DFT results

Pd₃NiSi₂ (P4̄m2)
functional: r2SCAN+rVV10
computed band-gap energy: 0.0 eV

γ-nitrogen (N)
functional: HSE06+D3
remark: doubtful: two programs disagree under rev-vdW-DF2
computed band-gap energy: 9.1 eV
measured: N2 (Pa-3): optical gap = 8.5 eV (film, 6 K, VUV absorption)

Ge4Se3S (Cm)
functional: GGA-PBEsol
remark: doubtful
low-frequency dielectric constant: 17

CaZr₂Pt₂ (I4/mmm)
functional: HSE06
remark: without LO-TO splitting
highest-frequency Γ mode without LO–TO splitting: 233 1/cm

1T-VTe2 (P-3m1), +4.5% shear strain between [1-100] and [11-20]
functional: r²SCAN
net magnetization: 0.4 μB per atom

Ca₄NAsTe (Cmcm)
functional: GGA-PBEsol
formation energy: -1.3 eV/atom

Ba₂HfS₂Se₂ (I4/mmm), -1.2% biaxial strain in the (001) plane
functional: GGA-PBEsol
strain energy Es: 4.026 meV per atom
mean in-plane stress (negative in compression): -1.940 GPa

ordered CdS₀.₅Se₀.₅ (Pmn2₁)
functional: r²SCAN
computed minimum direct band gap: 1.190 eV